DFT results

compound; space group; system; theory; remark; result; measured
rhombohedral Ag1 Ba2 I6 Tl1; No. 146; -; HISS; -; theoretical electronic band gap 3.9 eV; -
monoclinic Al2 Ca3 Ga1 Nb1 O14 Si2; No. 5; -; r2SCAN meta-GGA; -; static dielectric constant ε0 17; -
trigonal Cd6 S2 Se3 Te1; No. 157; -; HISS; -; "harmonic mean of the directional hole effective masses 0.348 m_0; Hill shear modulus 17.82 GPa; isotropic Young's modulus in the Voigt–Reuss–Hill (VRH) scheme 48.27 GPa; ω_max(Γ) of the simulation cell 280.5 cm⁻¹; energy relative to the composition-weighted average of Cd2SeTe and Cd2SeS in their P3m1 forms -3.409 meV atom⁻¹; Poisson's ratio (Hill) 0.354"; -
rhombohedral H6 Mn1 Na3; No. 148; -3.6% biaxial strain in the (11-20) plane, other dimensions held; AM05; -; total magnetic moment per atom 0.2 Bohr magnetons per atom; -
cubic Be4 O1 Se3; No. 215; +2% uniaxial strain along [110], other dimensions held; r2SCAN meta-GGA; -; "average nearest-neighbor distance 1.954 angstrom; minimum first-shell distance around Se 2.219 angstrom; longest Se–neighbour distance in the first coordination sphere 2.241 angstrom"; -
PtSBr2; P21/m; +1% biaxial strain in the (100) plane; r2SCAN+rVV10; -; "a-axis lattice constant 7.503 angstrom; cell parameter along the b axis 3.528 angstrom; unit-cell edge length c 7.697 angstrom; calculated density 6.430 g cm⁻³; average nearest-neighbor distance 2.340 angstrom; minimum first-shell distance around Pt 2.299 angstrom"; -
orthorhombic Hf2 N1 Zr1; No. 71; on the lattice of Hf2TiN; DFT (PBEsol); -; "electron-phonon coupling parameter 0.469; electron mean free path at 300 K 4.784 nm"; -
tetragonal Au1 Ta1; No. 123; -; DFT-LDA; -; average volume per atom 17 Å3/atom; -
Ti2PdAg; Fm-3m; -; HSE06 hybrid DFT; -; "mean density of states in a window of roughly ±0.2 eV centred on EF 0.407 states/eV per atom; spin polarisation in the vicinity of the Fermi level -24.60 %; maximum site-projected spin moment 1.157 μB"; -
orthorhombic Pb1 Rh2 Sn3; No. 42; -; DFT (PBEsol); -; lowest zone-center optical phonon frequency (negative if imaginary) 83.91 cm⁻¹; -
trigonal In2 Pd9 Sn1; No. 164; -; PET-OMat-S (machine-learned potential); -; formation enthalpy -0.5 eV per atom; -
rhombohedral Li1 Na1 Rb1 Sb1; No. 160; -; HSE06 hybrid DFT; -; theoretical electronic band gap 0.6 eV; -
orthorhombic Fe1 Nb1 V1; No. 74; +2.4% biaxial strain in the (010) plane; MS0; -; total magnetic moment per atom 0.2 Bohr magnetons per atom; -
orthorhombic Ru1 Ti1 W2; No. 71; -; r2SCAN+rVV10; -; average volume per atom 15 Å3/atom; -
trigonal La1 Ni2 Sc1 Sn2; No. 164; +0.75% shear strain between [11-20] and [0001]; r2SCAN meta-GGA; -; "average nearest-neighbor distance 2.750 angstrom; minimum first-shell distance around Sn 2.584 angstrom; longest Sn–neighbour distance in the first coordination sphere 3.346 angstrom"; -
PdCoO2 delafossite; -; -; CHGNet 0.3.0 (machine-learned potential); without LO-TO splitting; top zone-centre optical mode 470 cm⁻¹; highest zone-centre phonon = 730 cm⁻¹ (delafossite, single crystal)